Crystal & Space group & Case & Method & Remark & Result & observed \\
\hline
orthorhombic Al3 N1 P2 & C222, No. 21 & - & MACE-MPA-0 (machine-learned potential) & - & shear modulus (Hill average) 43.21 GPa; Young's modulus (Hill average) 114.1 GPa; Poisson's ratio (Hill average) 0.321; Vickers hardness (empirical estimate) 6.525 GPa; longitudinal speed of sound in a polycrystal 7.921 km/s; transverse speed of sound in a polycrystal 4.069 km/s & - \\
rhombohedral In1 O3 Sc1 & R32, No. 155 & - & SevenNet-0 (machine-learned potential) & - & shear modulus (Hill average) 59.65 GPa; Young's modulus (Hill average) 159.1 GPa; elastic constant C11 256.9 GPa; elastic constant C12 140.6 GPa; elastic constant C13 111.0 GPa; elastic constant C33 209.8 GPa & - \\
cubic Mo3 Ti1 & Fm3̄m, No. 225 & - & PET-OMat-S (machine-learned potential) & - & shear modulus (Hill average) 57.24 GPa; Young's modulus (Hill average) 157.7 GPa; elastic constant C11 286.6 GPa; elastic constant C12 172.2 GPa; elastic constant C13 184.1 GPa; elastic constant C33 274.9 GPa & - \\
anti-Ruddlesden-Popper Sr4Sb2O & I4/mmm & - & SevenNet-0 (machine-learned potential) & - & shear modulus (Hill average) 15.79 GPa; Young's modulus (Hill average) 41.90 GPa; elastic constant C11 75.53 GPa; elastic constant C12 24.10 GPa; elastic constant C13 25.26 GPa; elastic constant C33 63.48 GPa & - \\
monoclinic In3 Pb2 & C2/m, No. 12 & - & MACE-MPA-0 (machine-learned potential) & doubtful & shear modulus (Hill average) 5.84 GPa; Young's modulus (Hill average) 16.61 GPa; Poisson's ratio (Hill average) 0.421; longitudinal speed of sound in a polycrystal 2.232 km/s; transverse speed of sound in a polycrystal 0.823 km/s; elastic Debye temperature 90.33 K & - \\
monoclinic Ag7 In1 O4 & C2/m, No. 12 & - & PBE & - & shear modulus (Hill average) 3.49 GPa; Young's modulus (Hill average) 10.24 GPa; Poisson's ratio (Hill average) 0.469; longitudinal speed of sound in a polycrystal 2.977 km/s; transverse speed of sound in a polycrystal 0.721 km/s; elastic Debye temperature 91.44 K & - \\
rhombohedral As1 Br1 Zn2 & R3m, No. 160 & - & optB88-vdW & doubtful & shear modulus (Hill average) 9.58 GPa; Young's modulus (Hill average) 26.45 GPa; elastic constant C11 66.51 GPa; elastic constant C12 52.11 GPa; elastic constant C13 15.79 GPa; elastic constant C33 50.15 GPa & - \\
beta-Mg₃As₂ & P3̄m1, No. 164 & - & PET-OMat-S+D3(BJ) (machine-learned potential) & - & shear modulus (Hill average) 27.81 GPa; Young's modulus (Hill average) 72.12 GPa; elastic constant C11 104.1 GPa; elastic constant C12 46.81 GPa; elastic constant C13 36.43 GPa; elastic constant C33 88.33 GPa & - \\
Ni3SeO6 & R3 & - & PET-OMat-S (machine-learned potential) & - & shear modulus (Hill average) 81.84 GPa; Young's modulus (Hill average) 209.8 GPa; elastic constant C11 293.8 GPa; elastic constant C12 120.2 GPa; elastic constant C13 91.88 GPa; elastic constant C33 253.4 GPa & - \\
cubic ordered Si₀.₈₇₅Ge₀.₁₂₅ & P4̄3m, No. 215 & - & r2SCAN & - & shear modulus (Hill average) 67.90 GPa; Young's modulus (Hill average) 164.3 GPa; elastic constant C11 163.7 GPa; elastic constant C12 59.60 GPa; elastic constant C44 81.13 GPa & - \\
tetragonal Cd1 Hg1 S1 Te1 & P4̄m2, No. 115 & - & Stillinger-Weber (force field) & - & shear modulus (Hill average) 21.07 GPa; Young's modulus (Hill average) 55.41 GPa; elastic constant C11 73.57 GPa; elastic constant C12 31.83 GPa; elastic constant C13 41.09 GPa; elastic constant C33 75.93 GPa & - \\
cubic BaZrO3 & Pm-3m & started as Amm2 & LDA & - & shear modulus (Hill average) 103.9 GPa; Young's modulus (Hill average) 260.2 GPa; elastic constant C11 349.6 GPa; elastic constant C12 87.95 GPa; elastic constant C44 88.97 GPa & shear modulus 103 GPa, Young's modulus 240.5 GPa (polycrystal, 96% dense, 298 K) \\
orthorhombic Hf2 Lu1 Zr1 & Pmm2, No. 25 & - & SevenNet-0 (machine-learned potential) & - & shear modulus (Hill average) 10.30 GPa; Young's modulus (Hill average) 29.72 GPa; Poisson's ratio (Hill average) 0.443; longitudinal speed of sound in a polycrystal 3.047 km/s; transverse speed of sound in a polycrystal 0.978 km/s; elastic Debye temperature 114.9 K & - \\
rhombohedral Al1 Fe1 La2 O6 & R3̄, No. 148 & - & PET-OMat-S (machine-learned potential) & - & shear modulus (Hill average) 89.42 GPa; Young's modulus (Hill average) 181.8 GPa; elastic constant C11 178.9 GPa; elastic constant C12 4.43 GPa; elastic constant C13 -4.20 GPa; elastic constant C33 215.4 GPa & - \\
trigonal C1 Cr1 Hf1 N1 & P3m1, No. 156 & - & MACE-MPA-0 (machine-learned potential) & - & shear modulus (Hill average) 95.75 GPa; Young's modulus (Hill average) 250.1 GPa; elastic constant C11 351.0 GPa; elastic constant C12 120.2 GPa; elastic constant C13 126.3 GPa; elastic constant C33 518.0 GPa & - \\
HfTiN2 & R3m & - & PET-OMAD-S (machine-learned potential) & - & shear modulus (Hill average) 74.01 GPa; Young's modulus (Hill average) 197.1 GPa; elastic constant C11 309.8 GPa; elastic constant C12 144.9 GPa; elastic constant C13 131.0 GPa; elastic constant C33 319.7 GPa & - \\
trigonal Al2 La1 O6 Sc1 & P3̄m1, No. 164 & - & MACE-MPA-0+D3(BJ) (machine-learned potential) & - & shear modulus (Hill average) 63.46 GPa; Young's modulus (Hill average) 167.9 GPa; elastic constant C11 194.4 GPa; elastic constant C12 119.8 GPa; elastic constant C13 138.4 GPa; elastic constant C33 268.1 GPa & - \\
trigonal S1 Se1 Zr1 & P3m1, No. 156 & - & PBE+D3(BJ) & - & shear modulus (Hill average) 26.71 GPa; Young's modulus (Hill average) 64.92 GPa; elastic constant C11 123.3 GPa; elastic constant C12 25.19 GPa; elastic constant C13 9.51 GPa & - \\
CuAu-ordered GaAs₀.₅Sb₀.₅ & P4̄m2, No. 115 & at the lattice parameters of Al₂AsSb & PET-OMAD-S+D3(BJ) (machine-learned potential) & - & shear modulus (Hill average) 33.61 GPa; Young's modulus (Hill average) 83.67 GPa; elastic constant C11 103.6 GPa; elastic constant C12 18.82 GPa; elastic constant C13 40.42 GPa; elastic constant C33 85.01 GPa & - \\
rhombohedral Al3 Mg2 O8 Sc1 & R3̄m, No. 166 & - & MACE-MPA-0 (machine-learned potential) & - & shear modulus (Hill average) 88.12 GPa; Young's modulus (Hill average) 225.9 GPa; elastic constant C11 302.7 GPa; elastic constant C12 115.1 GPa; elastic constant C13 88.95 GPa; elastic constant C33 362.6 GPa & - \\
orthorhombic Cl6 Cs2 Ge1 Hg1 & Amm2, No. 38 & - & PET-OMAD-S (machine-learned potential) & - & shear modulus (Hill average) 10.93 GPa; Young's modulus (Hill average) 28.24 GPa & - \\
tetragonal ordered Mg₀.₅Zn₀.₅Cl₂ & P4̄m2, No. 115 & - & LDA & - & shear modulus (Hill average) 7.00 GPa; Young's modulus (Hill average) 19.63 GPa; elastic constant C11 63.99 GPa; elastic constant C12 16.64 GPa; elastic constant C13 30.10 GPa & - \\
trigonal Cd2 Hg1 Te4 Zn1 & P3m1, No. 156 & - & Stillinger-Weber (force field) & - & shear modulus (Hill average) 18.57 GPa; Young's modulus (Hill average) 49.06 GPa; elastic constant C11 75.14 GPa; elastic constant C12 34.79 GPa; elastic constant C13 30.14 GPa; elastic constant C33 71.33 GPa & - \\
trigonal C2 Pb1 Sn1 & P3m1, No. 156 & - & PBEsol & doubtful & shear modulus (Hill average) 71.19 GPa; Young's modulus (Hill average) 177.0 GPa; elastic constant C11 217.1 GPa; elastic constant C12 79.43 GPa; elastic constant C13 48.10 GPa; elastic constant C33 249.1 GPa & - \\
orthorhombic Ba2 Cl5 Hf2 Si1 & Immm, No. 71 & - & PET-OMAD-S (machine-learned potential) & - & shear modulus (Hill average) 8.61 GPa; Young's modulus (Hill average) 24.05 GPa & - \\
trigonal In4 S2 Se1 Te1 & P3m1, No. 156 & - & rVV10 & doubtful & shear modulus (Hill average) 13.62 GPa; Young's modulus (Hill average) 35.34 GPa; elastic constant C11 59.35 GPa; elastic constant C12 21.47 GPa; elastic constant C13 17.65 GPa; elastic constant C33 37.52 GPa & - \\
trigonal Al2 Cd1 O6 Sn1 & P3̄m1, No. 164 & - & LDA & - & shear modulus (Hill average) 45.94 GPa; Young's modulus (Hill average) 122.9 GPa; elastic constant C11 272.9 GPa; elastic constant C12 128.2 GPa; elastic constant C13 130.4 GPa; elastic constant C33 106.1 GPa & - \\
monoclinic Co1 Ni3 Pt2 & Cm, No. 8 & - & MACE-MPA-0 (machine-learned potential) & - & shear modulus (Hill average) 91.77 GPa; Young's modulus (Hill average) 241.3 GPa & - \\
trigonal Mn1 O2 Zn1 & P3m1, No. 156 & - & rigid-ion Morse (force field) & - & shear modulus (Hill average) 27.00 GPa; Young's modulus (Hill average) 75.01 GPa; elastic constant C11 155.7 GPa; elastic constant C12 103.7 GPa; elastic constant C13 93.96 GPa; elastic constant C33 129.3 GPa & - \\
monoclinic Ga4 In1 N6 Y1 & Cm, No. 8 & - & GFN1-xTB (tight binding) & - & shear modulus (Hill average) 28.78 GPa; Young's modulus (Hill average) 78.10 GPa; Poisson's ratio (Hill average) 0.357; longitudinal speed of sound in a polycrystal 4.604 km/s; transverse speed of sound in a polycrystal 2.173 km/s; elastic Debye temperature 310.7 K & - \\
orthorhombic Al1 Eu1 Ga2 Pt1 & Imm2, No. 44 & - & MACE-MPA-0 (machine-learned potential) & - & shear modulus (Hill average) 31.74 GPa; Young's modulus (Hill average) 82.42 GPa & - \\
cubic O3 Sr1 Ti1 & Pm3̄m, No. 221 & at the lattice parameters of SrHfO₃ & MACE-MPA-0 (machine-learned potential) & - & shear modulus (Hill average) 66.84 GPa; Young's modulus (Hill average) 159.9 GPa; elastic constant C11 147.7 GPa; elastic constant C12 57.73 GPa; elastic constant C44 87.14 GPa; Poisson's ratio (Hill average) 0.196 & unstrained O3 Sr1 Ti1 (Pm-3m): Young's modulus 267 GPa, Poisson's ratio 0.23; unstrained O3 Sr1 Ti1 (cubic perovskite, Pm-3m): C11 315 GPa (single crystal, 300 K, resonant ultrasound spectroscopy), C12 104 GPa (resonant ultrasound spectroscopy), C44 124 GPa (298 K); unstrained O3 Sr1 Ti1 (perovskite, cubic, Pm-3m): shear modulus 116.78 GPa (298 K, Hill average of single-crystal constants, ultrasonic pulse) \\